## As$_{9}$Se$_{4}$S$_{2}$ [P$\bar{1}$]
AM05 results
remark: doubtful: it includes the strain energy of another functional's geometry
formation energy: -0.04 eV/atom

## YbTlS$_{2}$ [P6$_{3}$/mmc]
PBEsol results
static dielectric constant: 23.0

## ZrCaO$_{3}$ [I4/mcm]
r2SCAN results
volume: 13.2 Å³/atom
observed: ZrCaO3 (Pm-3m): volume = 12.99 Å³/atom (diffraction)

## Mo$_{3}$TiSe$_{5}$Te$_{3}$ [Cm]
r2SCAN+D3(BJ) results
volume: 22.7 Å³/atom

## Ca4Ni4Pb [C2/m]
r2SCAN results
density of states within about 0.2 eV of the Fermi level: 0.605 states/eV per atom

## La3Ga4 [Immm]
PBEsol results
formation energy: -0.65 eV/atom

## Mo$_{2}$VSn$_{2}$Te$_{10}$ [P$\bar{3}$m1]
TM results
remark: doubtful: it includes the strain energy of another functional's geometry
formation energy: -0.09 eV/atom

## CdIn$_{6}$Eu$_{2}$ [P$\bar{3}$m1]
PBEsol results
magnetic moment: 1.56 μB/atom

## LaYScAlO6 [R3], +1.6% biaxial strain in the (0001) plane
LDA (VWN) results
calculated band gap: 4.14 eV

## HfSeS$_{4}$ [P2/m]
rev-vdW-DF2 results
bulk modulus: 37 GPa

## TaW2Al [Fm-3m], on the lattice of TaW2Cu
PBEsol+SOC results
density of states within about 0.2 eV of the Fermi level: 0.861 states/eV per atom

## BiCs$_{2}$SbO$_{4}$ [C2]
GW (G₀W₀@HSE06) results
calculated band gap: 4.12 eV

## YGe$_{2}$ [I4$_{1}$/amd]
SCAN+rVV10 results
calculated band gap: 0.00 eV
observed: band gap = 0 eV (Cc (tetragonal), a metal, no gap)

## TeSe$_{3}$O [P1]
TASK results
calculated band gap: 1.57 eV

## Al$_{4}$IrNiCo$_{2}$ [Pmm2]
r2SCAN results
remark: doubtful
volume: 12.1 Å³/atom

## Rb$_{2}$Cs$_{4}$SbP [P$\bar{6}$m2], on the lattice of Cs4K2SbP
PET-MAD-S 1.6 (machine-learned potential) results
bulk modulus: 13 GPa

## HfZr7C4N [R3m]
LDA results
formation energy: -1.00 eV/atom

## CoRuV$_{6}$ [Pm$\bar{3}$]
PBEsol results
bulk modulus: 236 GPa

## LiK$_{5}$SbAs [R3m]
HSE06 results
lattice constant a: 5.870 Å
lattice constant c: 28.50 Å
density: 2.338 g/cm³
mean distance to the nearest neighbour: 3.148 Å

## Mg4La2NdPd4 [Immm]
MACE-MPA-0 (machine-learned potential) results
volume: 22.9 Å³/atom

## Pt$_{3}$PdSi$_{4}$ [Cm]
HSE06 results
calculated band gap: 0.00 eV

## Pb$_{5}$Se$_{4}$Te [Immm]
HSE06 results
calculated smallest direct gap: 0.777 eV

## W$_{3}$NbS$_{4}$Se$_{4}$ [Imm2], +1% uniaxial strain along [001]
HSEsol results
calculated band gap: 0.00 eV

## La2OSeF2 [R-3m], at 16 GPa
r2SCAN results
lattice constant a: 4.001 Å
lattice constant c: 42.35 Å
density: 6.972 g/cm³
mean distance to the nearest neighbour: 2.444 Å
shortest distance from F to its first shell of neighbours: 2.323 Å
longest distance from F to its first shell of neighbours: 2.644 Å
observed: La2OSeF2 (R-3m) at ambient pressure: a = 4.181, c = 44.782 Å (single crystal, single-crystal X-ray diffraction)

## Ti4AgAl5 [P4/mmm]
vdW-DF3-opt1 results
density of states within about 0.2 eV of the Fermi level: 0.745 states/eV per atom

## InTl$_{2}$Br$_{4}$Cl [I4mm]
MVS results
remark: doubtful
hole mass (harmonic mean over directions): 1.168 m_e

## CuBaO$_{2}$ [Cmmm]
vdW-DF-cx results
volume: 15.0 Å³/atom

## C$_{6}$H$_{15}$N$_{3}$O$_{7}$ [P2$_{1}$]
HSE06+D3(BJ) results
calculated band gap: 5.48 eV

## Bi$_{2}$ScHf$_{3}$As$_{2}$ [P3m1]
r2SCAN results
bulk modulus: 102 GPa

## Cu$_{3}$PdAg$_{4}$ [C2/m]
EAM (force field) results
bulk modulus: 124 GPa

## Sn$_{4}$C$_{2}$TeSe [P$\bar{6}$m2]
PBEsol results
volume: 19.8 Å³/atom

## BiBaS$_{3}$ [P$\bar{1}$]
MACE-MPA-0 (machine-learned potential) results
bulk modulus: 40 GPa